Simulation summary

AlGaPAs (Pmc21, no. 26), under 0.5 GPa | PBEsol (remark: doubtful) | static k value 12.3
zinc-blende mercury(II) selenide (F-43m, no. 216), +2.4% (111) biaxial strain | r2SCAN | cell volume per atom 30.3 Å3/atom [lab value: unstrained HgSe (F-43m): volume = 28.15 Å³/atom (diffraction)]